Simulation summary

## indium manganese oxide (InMnO₃) (P6₃/mmc, #194), -0.8% isotropic strain within the (0001) plane
PET-OMat-S (machine-learned potential) results
remark: not the ground state
strain energy per atom: 1.325 meV per atom
average in-plane normal stress (+ tensile, − compressive): -2.204 GPa

## Na2Re2AsP (P4mm)
PW91 results
average volume per atom: 19 Å³/atom

## ZrTiPTe₂, two-dimensional crystal, uniaxial strain ε_yy = +2.4%, y in-plane and ⊥ shortest lattice vector
rSCAN results
DOS near E_F (about ±0.2 eV): 0.390 states/eV per atom

## rhombohedral potassium metaniobate (R3m, #160)
SevenNet-0+D3(BJ) (machine-learned potential) results
bulk modulus B: 123 GPa
experimental value: KNbO3 (perovskite, Amm2): bulk modulus = 138 GPa

## Hf2Zr3O10 (R-3m), +3% biaxial strain in the (11-20) plane
mBJ results
conduction-band effective mass: 1.34 m_0

## hafnium zirconium molybdenum nitride (Hf₂Zr₃MoN₆) (Cm, #8), -1.5% isotropic strain within the (100) plane
DFT (PBE) results
a-axis lattice constant: 12.39 Å
b: 3.074 Å
lattice parameter c: 7.605 Å
mass density: 9.837 g cm⁻³
mean NN distance: 2.220 Å
minimum distance from Hf to its nearest neighbors: 2.212 Å

## W-Mo compound WMo₃ (P1̄, #2)
PET-OMat-S (machine-learned potential) results
average volume per atom: 16 Å³/atom

## wurtzite ZnO (P63mc)
r2SCAN+rVV10 results
bulk modulus B: 154 GPa
experimental value: bulk modulus = 141.4 GPa

## gallium(III) phosphate (I4̄, #82), +3.6% [110] uniaxial strain
HSE06@PBE results
calculated min. direct gap: 6.957 eV
experimental value: unstrained GaPO4 (P3121): band gap = 7.1 eV

## L21 Fe₂MnGe
LAK results
remark: not the ground state
magnetization M: 1.8 μB per atom
experimental value: Fe2MnGe (alloy, P63/mmc): saturation moment per atom = 1.275 μB (10 K, SQUID magnetometry up to 5 T)

## isoferroplatinum (FePt₃)
DFT (PBEsol) results
remark: not the ground state; doubtful
C11: 342.7 GPa
isotropic Poisson ratio (VRH): 0.341
speed of sound (longitudinal, polycrystalline): 4.511 km s⁻¹

## platinum palladium germanide (PtPdGe₂) (Pmc2₁, #26)
SevenNet-l3i5 (machine-learned potential) results
heat of formation: -0.5 eV atom⁻¹

## cesium lithium vanadium oxide (Cs₂LiVO₄) (Cmc2₁, #36), +2% isotropic strain within the (001) plane
DFT (PBE) results
calculated VBM–CBM gap: 3.9 eV
experimental value: unstrained Cs2LiVO4 (orthorhombic Cmc21): band gap = 3.7 eV (powder, UV-vis-NIR diffuse reflectance)

## CaSe2 (I4/mmm)
DFT-LDA results
frequency of the lowest Γ-point optical mode (negative values denote imaginary frequencies): -32.97 cm-1

## Cu-Zn compound Cu₆Zn (R3̄m, #166), +3% isotropic strain within the (0001) plane
DFT (PBEsol) results
lattice strain perpendicular to the (0001) planes: -2.013 %

## Mn-Co-Ni compound Mn₂CoNi (P4/mmm, #123)
DFT (PBEsol) results
average volume per atom: 12 Å³/atom

## beryllium zinc cadmium oxide (Be₂ZnCdO₄) (Pm, #6), -1% [100] uniaxial strain
HSE06@PBE results
calculated VBM–CBM gap: 3.0 eV

## Ni₃PtGeSi₃ (Pm, #6)
DFT-LDA results
heat of formation: -0.6 eV atom⁻¹

## zirconium nitride (Zr₃N) (R3̄c, #167), -2.25% isotropic strain within the (0001) plane
DFT (PBEsol) results
total DOS at the Fermi energy: 0.865 states/eV per atom
strain energy per atom: 14.51 meV per atom
average in-plane normal stress (+ tensile, − compressive): -5.877 GPa

## silicon(IV) oxide (P6₂22, #180), +1.2% isotropic strain within the (101̄0) plane
DFT (PBEsol) results
lattice parameter c: 5.655 Å
mass density: 2.346 g cm⁻³
mean NN distance: 1.629 Å
minimum distance from Si to its nearest neighbors: 1.628 Å
maximum first-shell Si–neighbour separation r_max: 1.633 Å
lattice strain perpendicular to the (101̄0) planes: -1.272 %
experimental value: unstrained SiO2 (β-quartz, P6222): a = 5, c = 5.5 Å, density = 2.53 g/cm³

## barium zirconium titanium oxide (Ba₃ZrTi₂O₉) (P4/mmm, #123)
HSE03 results
calculated VBM–CBM gap: 3.0 eV

## 2H-gallium(III) antimonide, -1.5% [112̄0] uniaxial strain
SevenNet-0 (machine-learned potential) results
frequency of the lowest Γ-point optical mode (negative values denote imaginary frequencies): 46.15 cm-1

## Ca-Gd-Al compound Ca₃GdAl₈ (R3m, #160)
PBE+U results
heat of formation: -0.4 eV atom⁻¹

## PbSb2O6 (P-31m), +2.4% biaxial strain in the (10-10) plane, other dimensions held
r2SCAN meta-GGA results
mean NN distance: 2.077 Å
minimum distance from Pb to its nearest neighbors: 2.627 Å
maximum first-shell Pb–neighbour separation r_max: 2.659 Å

## Ti-Ga-Al compound Ti₆GaAl₅ (C2/m, #12)
DFT-LDA results
calculated VBM–CBM gap: 0.0 eV

## gallium aluminum selenide (Ga₅Al₃Se₈) (P3m1, #156), +2% isotropic strain within the (0001) plane
PBEsol+D3(BJ) results
calculated min. direct gap: 0.744 eV

## indium beryllium nitride (InBeN) (P2₁/c, #14)
DFT (PBEsol) results
heat of formation: -0.4 eV atom⁻¹

## TaWCo6 (P4/mmm)
DFT (PBEsol) results
C33: 448.1 GPa
C44: 198.8 GPa
isotropic Poisson ratio (VRH): 0.265
speed of sound (longitudinal, polycrystalline): 6.211 km s⁻¹
transverse acoustic velocity v_T in polycrystalline form: 3.512 km s⁻¹
elastic Debye temperature θ_D: 517.4 K

## IrCoSi2 (P21)
MACE-MPA-0 (machine-learned potential) results
heat of formation: -0.6 eV atom⁻¹

## indium aluminum antimonide (InAlSb₂) (P4̄m2, #115), -2.25% isotropic strain within the (001) plane
DFT (PBE) results
remark: without LO-TO splitting
ω_max(Γ): 312 cm-1

## HCrSe₂ (Cmcm, #63)
DFT (PBEsol) results
mass density: 4.827 g cm⁻³
mean NN distance: 2.124 Å
a-axis lattice constant: 3.685 Å
b: 15.83 Å
lattice parameter c: 4.976 Å
mean distance between the chromium site and the 6 closest atoms: 2.505 Å

## Ti₂SiGeO₈ (Imm2, #44), -2% isotropic strain within the (001) plane
r2SCAN meta-GGA results
a-axis lattice constant: 6.128 Å
b: 6.168 Å
lattice parameter c: 5.879 Å
mass density: 4.849 g cm⁻³
mean NN distance: 1.822 Å
minimum distance from Ge to its nearest neighbors: 1.852 Å